Calculated properties

When trigonal CaGaSiH (P3m1) is calculated with PET-OMAD-S (machine-learned potential), the atomic volume is 16.4 Å^3/atom. Measurements on it find a volume of 17.26 Å³/atom (diffraction).